First-principles data

PBE0 predicts that S8Si3Sn [No. 5] has a calculated lowest direct band-gap energy E_dir of 4.275 eV.
M06-SX predicts that BaCl6Ni [No. 166] has a calculated lowest direct band-gap energy E_dir of 1.529 eV and a median photon energy hν for optical transitions of 3.823 eV.
PBEsol gives BeCu2HfTe4 [No. 82] a calculated lowest direct band-gap energy E_dir of 1.208 eV.
DD-r2SCANH gives HNbSSe [No. 160] (-3% uniaxial strain parallel to [11-20]) a calculated lowest direct band-gap energy E_dir of 2.983 eV.
HSE03 predicts that CdHgSe5Zn3 [No. 44] (under biaxial strain of +3% in the (001) plane) has a calculated lowest direct band-gap energy E_dir of 1.283 eV.
HSEsol predicts that Mg2AlBiO6 [R3] (+0.8% biaxial strain in the (0001) plane) has a calculated lowest direct band-gap energy E_dir of 3.223 eV.
r2SCAN gives AsLa2N [No. 123] (+1.2% uniaxial strain parallel to [110]) (remark: doubtful: the gap is so narrow that the bands may be crossed or inverted) a calculated lowest direct band-gap energy E_dir of 0.022 eV.
r2SCAN gives Li2P2Sn [No. 164] (remark: doubtful: the gap is so narrow that the bands may be crossed or inverted) a calculated lowest direct band-gap energy E_dir of 0.952 eV.
PBEsol predicts that LaN2O2SiY [No. 156] has a calculated lowest direct band-gap energy E_dir of 1.121 eV.
r2SCAN predicts that CsRbSn2O3 [R-3m] has a calculated lowest direct band-gap energy E_dir of 1.397 eV.
N12-SX gives K2Al2S3Te [C2] (on the lattice of Ag2Al2S3Te) a calculated lowest direct band-gap energy E_dir of 4.163 eV and a harmonic mean of the directional hole effective masses of 0.849 m0.
HSE06 gives Al5N3As2 [C2] a calculated lowest direct band-gap energy E_dir of 1.980 eV.
r2SCAN+D3(BJ) gives SSe [No. 1] (ε_biax = +3% in the (001) plane, all other strains zero) (remark: doubtful: it relaxed to a cell whose proportions differ from the given one's by over 8%) a calculated lowest direct band-gap energy E_dir of 2.021 eV.
LDA predicts that HfO8Zr3 [No. 115] has a calculated lowest direct band-gap energy E_dir of 4.054 eV.
HSE06+D3 gives Ar [No. 225] (pressure: 4.5 GPa) a calculated lowest direct band-gap energy E_dir of 10.91 eV and a harmonic mean of the directional hole effective masses of 1.592 m0. As measured, Ar (solid, Fm-3m) at ambient pressure has a band gap of 14.16 eV.
HSE06 predicts that Cs2Li2NiPdSe4 [No. 25] has a calculated lowest direct band-gap energy E_dir of 2.234 eV and a harmonic mean of the directional hole effective masses of 0.977 m0.
HSE06 predicts that alpha-MoO3 [Pnma] (+1.6% biaxial strain in the (010) plane) has a calculated lowest direct band-gap energy E_dir of 4.395 eV. Measurements on MoO3 (orthorhombic alpha-MoO3, Pnma) find a smallest direct gap of 3.2 eV (nanostructure, diffuse reflectance spectroscopy).
GW (G0W0@r2SCAN) predicts that BaSb3 [No. 14] has a calculated lowest direct band-gap energy E_dir of 1.150 eV.
HSE12 predicts that LiNaS2Zn [No. 156] (under biaxial strain of +0.75% in the (0001) plane) has a calculated lowest direct band-gap energy E_dir of 3.341 eV and a harmonic mean of the directional hole effective masses of 0.760 m0. Measurements on unstrained LiNaS2Zn (alloy, P-3m1) find a band gap of 3.41 eV (UV-Vis transmission).
HSE06 predicts that YAlCO [R-3m] has a calculated lowest direct band-gap energy E_dir of 1.979 eV.
HSE06 predicts that MoN4Na2Si [No. 82] has a calculated lowest direct band-gap energy E_dir of 3.722 eV.
HSE06 predicts that O6Pb2WZn [No. 87] has a calculated lowest direct band-gap energy E_dir of 3.645 eV.
LDA gives AsN9 [No. 148] (at the lattice parameters of SbN9) a calculated lowest direct band-gap energy E_dir of 3.396 eV.
r2SCAN+rVV10 gives C22H24S2 [P-1] a calculated lowest direct band-gap energy E_dir of 2.797 eV.